Computed values

Calculations on the point defect P_{Te} (6-fold site) in InSbSTe2 (R3m, #160) (substituted fraction x = 1/14) with PBE+D3(BJ) yield an a-axis length of 4.196 Å, a lattice parameter c of 27.11 Å, a ⟨d_NN⟩ (dopant site, 6-fold coordination) of 2.833 Å and a relative change in volume per atom of -1.810 %.

With DFT-LDA, we obtain for Hg4TeS3 (P-43m, #215) (remark: doubtful) a G_VRH of 12.95 GPa, a polycrystalline Young's modulus (Hill) of 36.23 GPa, a Poisson's ratio (Voigt–Reuss–Hill average) of 0.399, an isotropic aggregate V_P of 3.116 km s⁻¹, an aggregate shear-wave velocity V_S of 1.279 km s⁻¹ and a Debye characteristic temperature from elastic data of 143.8 K.

With revPBE+D3(BJ), we obtain for InGaNAs(11-20) surface (P3m1, #156) (slab thickness = 5.6 Å) (remark: doubtful: it includes the strain energy of another functional's geometry) an E_surf of 0.44 J/m^2.

Calculations on InAl2P3(11-20) surface (P3m1, #156) (slab thickness = 8.0 Å) with DFT (PBE) yield a CBM depth below vacuum of 4.13 eV.

Calculations on tapiolite FeTa2O6(100) surface (slab thickness = 9.6 Å) with HSE06 hybrid DFT yield a maximum spin magnetic moment on a single atom of 3.691 μB.

With rVV10, we obtain for the (11-20) surface of AuGaSeTe (R3m) (8.6 Å film) (remark: doubtful: it includes the strain energy of another functional's geometry) an E_surf of 0.23 J/m^2.

With DFT (PBE), we obtain for a (001)-oriented surface of VO2(R) (slab thickness = 4.3 Å) an E_surf of 1.42 J/m^2.

Calculations on a (100)-oriented slab of Ga2Al2P3Cl3 (~10 Å thick, indexed on the ordered crystal's axes, outermost P replaced by Sb) with DFT-LDA yield an ionisation energy of 5.22 eV.

With DFT-LDA, we obtain for AgCrSeTe(11-20) surface (R3m, #160) (slab thickness = 7.5 Å) an average nearest-neighbor distance of 2.506 Å, a slab thickness d between the centres of the outermost atoms of 5.890 Å and a shortest nearest-neighbor distance of 2.375 Å.

With DFT-LDA, we obtain for Te-I(0001) surface (slab thickness = 9.9 Å) a work function Φ of 4.63 eV. When Te (P3121) is measured, the work function is 4.95 eV.

With r2SCAN meta-GGA, we obtain for ZrTi2(11-20) surface (P-6m2, #187) (slab thickness = 9.4 Å) a work function Φ of 4.28 eV.

Calculations on CsCl-type CoAl with rev-vdW-DF2 (remark: doubtful) yield a density of states within about 0.4 eV of the Fermi energy of 0.441 states/eV per atom.

Calculations on wurtzite AlP(11-20) surface (P63mc, #186) (slab thickness = 11.7 Å) with DFT-LDA (remark: doubtful: it includes the strain energy of another functional's geometry) yield an E_surf of 1.01 J/m^2.

With DFT (PBE), we obtain for Cd2SeTe (P3m1) a volume per atom of 33.1 Å3/atom.

With r2SCAN meta-GGA, we obtain for Mo2RuIrO8 (P2/m, #10) an average distance between Ru and its 6 nearest neighbours of 2.021 Å and an average distance between Mo and its 6 nearest neighbours of 1.980 Å.

Calculations on the (001) surface of GaHg (P213) (5.7 Å film) with DFT (PBE) yield a density of states within about 0.2 eV of the Fermi energy of 0.380 states/eV per atom.

Calculations on a (110) film of HfC (about 14 Å thick, with Zr for the outermost Hf) with DFT-LDA yield an average nearest-neighbor distance of 2.245 Å, a thickness excluding van der Waals radii of 12.81 Å and a distance from a substituted site to the nearest host atom in the film of 2.184 Å.

With DFT (PBEsol), we obtain for PtNiGeSi(010) surface (P21/m, #11) (slab thickness = 7.2 Å) a density of states within about 0.2 eV of the Fermi energy of 0.555 states/eV per atom.

Calculations on the neutral point defect V_{Co} in CoAgAs4 (P21/c, #14) (24-site supercell, all Δμ = 0 relative to the elemental phases) with DFT (PBE) yield a ΔE_f of 1.71 eV.

Calculations on Sc substituting for Zr in ZrO2 (P42/nmc) (1 in 8) with r2SCAN meta-GGA yield a substitutional energy of 3.06 eV.

With DFT (PBEsol), we obtain for Li2AgNbS4 (P-42m, #111) an a-axis length of 6.053 Å and a lattice parameter c of 5.806 Å.

With DFT (PBE), we obtain for the point defect Bi_{Nb} in NbMoN2 (P63/mmc, #194) (substituted fraction x = 1/8) an a-axis length of 2.899 Å, a lattice parameter c of 11.88 Å, a ⟨d_NN⟩ (dopant site, 6-fold coordination) of 2.503 Å and a relative change in volume per atom of 3.252 %.

Calculations on AlIn2P2As (Cm, #8) with LAK (remark: doubtful: it includes the strain energy of another functional's geometry) yield an energy of mixing ΔE_mix (reference states: In3P2As and Al3P2As, both in space group Cm) of 17.60 meV/atom.

Calculations on a neutral I-on-Sn antisite in Cs2SnBrI5 (I4mm) (36-atom cell) with DFT (PBEsol) yield a calculated maximum gap around the Fermi energy of 0.447 eV and a calculated electronic gap between occupied and empty levels of 0.000 eV. In experiments on Cs2SnBrI5 (alloy, Fm-3m), the optical gap is 1.38 eV (film, UV-vis-NIR absorption edge).

Calculations on Ga substituting for Al (next to 6 Al and 6 Ta) in Ta2HfAlC2 (P-6m2) (1 in 6) with DFT (PBE) yield an a-axis length of 3.194 Å, a lattice parameter c of 19.08 Å, a ⟨d_NN⟩ (dopant site, 12-fold coordination) of 3.028 Å and a relative change in volume per atom of -0.068 %.

With DFT (PBEsol), we obtain for the point defect Ag_{Mg} (10-fold site) in Mg4GaBi (R-3m, #166) (substituted fraction x = 1/16) an a-axis length of 4.635 Å, a lattice parameter c of 23.74 Å, a ⟨d_NN⟩ (dopant site, 10-fold coordination) of 3.020 Å and a relative change in volume per atom of -0.856 %.

Calculations on MnP-type WP(100) surface (slab thickness = 5.7 Å) with DFT (PBEsol) yield a work function Φ of 5.11 eV.

With DFT-LDA, we obtain for a sheet of SnO (Pmn21) (4 layers) an ionisation energy of 5.16 eV. Experimentally, SnO (P4/nmm) has an ionisation energy of 4.65 eV (film, p-type, measured in air, photoelectron spectroscopy in air).

Calculations on wurtzite HgTe(10-10) surface (slab thickness = 15.9 Å) with DFT (PBEsol) yield an E_surf of 0.16 J/m^2.

Calculations on a (110)-oriented slab of BaTe (thickness ≈ 10 Å, Sr substituted for the outermost Ba) with WC yield an ionisation energy of 4.05 eV.

With DFT (PBE), we obtain for Al2GaPAs2(100) surface (Imm2, #44) (slab thickness = 7.9 Å) a calculated band gap E_g of 1.11 eV.

Calculations on a neutral C-on-Si antisite (site 3 of 6) in Si6C5Ge (P1) (36-atom cell, from the pure elements) with PET-OMat-S (machine-learned potential) yield a ΔE_f of 3.14 eV.